First-principles data

CaF2-type nickel disilicide was studied in PBE, where its electronic DOS in a window of about ±0.2 eV centered on the Fermi energy equals 0.303 states/eV per atom and its mean Fermi speed equals 6.960 10⁵ m/s.
ScInN2 (R-3m) was studied in PBE, where its bulk modulus K equals 179 GPa.
La2TiCoO6 (#225) was studied in TPSS, where its electronic DOS in a window of about ±0.2 eV centered on the Fermi energy equals 0.511 states/eV per atom, its spin polarization around the Fermi energy equals -78.85 % and its max. atomic spin moment ms equals 2.570 Bohr magnetons. Experimentally, La2TiCoO6 (P21/c) has an ordered moment of 2.88 μB (for Co, 1.5 K, neutron powder diffraction).
tellurium (#12) was studied in LDA, where its transverse elastic wave velocity in the polycrystal equals 1.276 km s⁻¹ and its elastic Debye temperature θD equals 136.6 K. In the lab, Te (P3221) shows a transverse speed of sound of 1.41 km/s (polycrystal, 98% dense, ultrasonic pulse-echo). In the lab, Te (trigonal, P3121) shows a Debye temperature of 153 K.
Within PBEsol, ZrTi5C2N2 (#5) is found to have a mean atomic volume of 11.9 Å³/atom.
SnHfO4 (#65) was studied in PBE, where its D_calc equals 7.882 g/cc, its mean nearest-neighbor separation equals 2.093 angstrom, its cell parameter a equals 6.847 angstrom, its lattice constant b equals 6.897 angstrom, its c equals 3.223 angstrom and its mean Hf-site bond distance (CN = 6) equals 2.091 angstrom.
Within r2SCAN+D3(BJ), Sn3GeO8 (P2/m) (remark: doubtful) is found to have a direction-averaged hole mass mh (harmonic mean) of 3.495 mₑ.
Within LDA, ordered GaP0.5As0.5 (#156) (+1.6% uniaxial strain along [0001], other dimensions held) is found to have a me* of 0.17 mₑ.